{"formula": "Ni6Zn2N", "sg": "Fm-3m", "xc": "BEEF-vdW", "remark": "doubtful: it includes the strain energy of another functional's geometry", "enthalpy of formation [eV/atom]": -0.13}
{"formula": "half-Heusler NaCdAs", "case": "mercury incorporated on the cadmium sublattice (Hg_Cd), 12.5% Hg substitution", "xc": "r²SCAN", "unit-cell edge length a [Å]": 6.555, "average bond length at the dopant site (4 nearest neighbors) [Å]": 2.861, "atomic volume change ΔΩ/Ω_0 [%]": 0.191}
{"formula": "Pd3AgZn", "sg": "C2/m", "case": "(001) surface, 21.1 Å film", "xc": "r²SCAN", "work function Φ [eV]": 4.40}
{"formula": "In6TeSeF14", "sg": "Cm", "xc": "rev-vdW-DF2", "enthalpy of formation [eV/atom]": -2.13}
{"formula": "vacancy-ordered double perovskite cesium tellurium bromide", "case": "neutral cesium vacancy defect (Vac_Cs), 36 atoms per supercell", "xc": "r²SCAN", "total spin moment per cell [μB]": 1}
{"formula": "HfNb2Mo3", "sg": "P4/mmm", "case": "zirconium incorporated on the niobium sublattice (Zr_Nb), substitution level 1/8", "xc": "r2SCAN+SOC", "density of states N(E) averaged over approximately E_F ± 0.4 eV [states/eV per atom]": 1.071}
{"formula": "Ag2AsS3 (010) surface", "sg": "Imm2", "case": "17.1 Å thick film", "xc": "LDA", "work function Φ [eV]": 5.67}
{"formula": "Mg3YSc3", "sg": "P63/m", "case": "(0001) surface, 5.2 Å film", "xc": "HSE03", "remark": "doubtful: it includes the strain energy of another functional's geometry", "surface energy σ [J m⁻²]": 1.03}
{"formula": "Cd5PbS6", "sg": "C2/m", "xc": "DD-RSH-CAM", "theoretical energy gap [eV]": 1.28}
{"formula": "Ca2Mg3La", "sg": "P4/mmm", "case": "neutral calcium vacancy defect (Vac_Ca), 72 atoms per supercell", "xc": "r²SCAN", "density of states N(E) averaged over approximately E_F ± 0.4 eV [states/eV per atom]": 0.902}
{"formula": "SnSiS3", "sg": "R3c", "xc": "DSH", "theoretical energy gap [eV]": 1.56}
{"formula": "Ca2AgIn", "sg": "Fm-3m", "case": "neutral indium antisite on the silver site (In_Ag), 32 atoms per supercell", "xc": "BEEF-vdW", "density of states N(E) averaged over approximately E_F ± 0.4 eV [states/eV per atom]": 0.624}
{"formula": "Ba3Al5", "sg": "P63/mmc", "case": "indium incorporated on the aluminum sublattice (In_Al) (3-fold site), substitution level 1/20", "xc": "MS-B86bl", "density of states N(E) averaged over approximately E_F ± 0.4 eV [states/eV per atom]": 0.436}
{"formula": "PdZn8 (100) surface", "sg": "I4/mmm", "case": "8.1 Å thick film", "xc": "LDA", "work function Φ [eV]": 3.76}
{"formula": "Ga3Al4P6As", "sg": "Cm", "case": "neutral Ga vacancy (site 1 of 3), 28-atom cell", "xc": "LDA", "remark": "doubtful: the moment doesn't fit the electron count, so bands are partly filled on this k-mesh", "total spin moment per cell [μB]": 0.772, "largest on-site spin moment [μB]": 0.104}
{"formula": "CsAuSe3", "sg": "C2/c", "case": "(010) surface, 13.1 Å film", "xc": "LDA", "ionization potential [eV]": 5.25}
{"formula": "InB5N4As2", "sg": "Cm", "case": "neutral B vacancy (site 3 of 5), 36-atom cell, from the pure elements", "xc": "PET-OMat-S (machine-learned potential)", "defect formation energy [eV]": -1.35}
{"formula": "SrRh2Zn2", "sg": "I4/mmm", "case": "neutral zinc antisite on the rhodium site (Zn_Rh) (6-fold site), relative to the pure elements, supercell of 30 atoms", "xc": "HSE06", "remark": "doubtful: it includes the strain energy of another functional's geometry", "defect formation energy [eV]": 0.29}
{"formula": "WInO4", "sg": "Cmmm", "xc": "SevenNet-0 (machine-learned potential)", "remark": "doubtful: it relaxed to a cell whose proportions differ from the given one's by over 8%", "arithmetic mean of the Voigt and Reuss shear moduli [GPa]": 62.98, "isotropic Young's modulus in the Voigt–Reuss–Hill (VRH) scheme [GPa]": 170.1, "Voigt-Reuss-Hill Poisson ratio ν_VRH": 0.351, "v_L (polycrystal) [km s⁻¹]": 5.883, "polycrystalline transverse sound velocity [km s⁻¹]": 2.822, "θ_D from elastic constants [K]": 405.0}
{"formula": "Y2Fe2CSi2", "sg": "C2/m", "case": "neutral Y vacancy, 28-atom cell", "xc": "PBEsol", "density of states N(E) averaged over approximately E_F ± 0.4 eV [states/eV per atom]": 0.509}
{"formula": "La3In5", "sg": "Cmcm", "case": "tin incorporated on the indium sublattice (Sn_In) (site 3 of 3), substitution level 1/20", "xc": "PBEsol", "density of states N(E) averaged over approximately E_F ± 0.4 eV [states/eV per atom]": 0.733}
{"formula": "ordered Ca4Sb2.5P0.5", "sg": "I-4", "case": "neutral antimony vacancy defect (Vac_Sb) (site 1 of 2), 28 atoms per supercell", "xc": "PBEsol", "density of states N(E) averaged over approximately E_F ± 0.4 eV [states/eV per atom]": 0.338}
{"formula": "D022 TaAl3", "sg": "I4/mmm", "case": "Ti substituting for Al (site 1 of 2), 2.08% Ti", "xc": "r²SCAN", "unit-cell edge length a [Å]": 3.846, "c-axis length [Å]": 8.488, "average bond length at the dopant site (12 nearest neighbors) [Å]": 2.827, "atomic volume change ΔΩ/Ω_0 [%]": 0.361}
{"formula": "LiZrPdAl", "sg": "F-43m", "case": "beryllium incorporated on the lithium sublattice (Be_Li), substitution level 1/8", "xc": "PBEsol", "energy of substitution [eV]": 0.70}
{"formula": "scheelite-type calcium molybdate", "experimental value": "band gap = 4.76 eV (single crystal, optical absorption edge)", "xc": "r²SCAN", "theoretical energy gap [eV]": 3.77}
{"formula": "Sc6TeO12", "sg": "R-3", "case": "yttrium incorporated on the scandium sublattice (Y_Sc), substitution level 1/12", "xc": "HSE06", "theoretical widest band gap in the vicinity of the Fermi level [eV]": 5.528, "theoretical energy gap between occupied and unoccupied states [eV]": 5.528}
{"formula": "Ga6P5Sb (010) surface", "sg": "Cm", "case": "17.6 Å thick film", "xc": "HISS", "ionization potential [eV]": 5.31}
{"formula": "HfPd2Cu", "sg": "P4/mmm", "xc": "r2SCAN+rVV10+SOC", "density of states N(E) averaged over approximately E_F ± 0.2 eV [states/eV per atom]": 0.293, "Fermi velocity averaged over the Fermi surface [10⁵ m/s]": 6.607}
{"formula": "Ga2NAs", "sg": "Pmc21", "case": "neutral arsenic antisite on the gallium site (As_Ga) (site 2 of 2), relative to the pure elements, supercell of 32 atoms", "xc": "PBEsol", "defect formation energy [eV]": 1.59}
{"formula": "Rh2NiAl", "sg": "Fm-3m", "case": "gold incorporated on the nickel sublattice (Au_Ni), substitution level 1/8", "xc": "PBEsol", "energy of substitution [eV]": 0.65}
{"formula": "TlCl", "sg": "Fm-3m", "case": "(001) surface, 12.7 Å film", "xc": "r²SCAN", "surface energy σ [J m⁻²]": 0.07}
{"formula": "Pd3Au8", "sg": "C2/m", "case": "cadmium incorporated on the gold sublattice (Cd_Au) (site 3 of 4), substitution level 1/24", "xc": "r²SCAN", "unit-cell edge length a [Å]": 9.058, "lattice parameter b [Å]": 4.100, "c-axis length [Å]": 10.28, "average bond length at the dopant site (12 nearest neighbors) [Å]": 2.874, "atomic volume change ΔΩ/Ω_0 [%]": 0.269}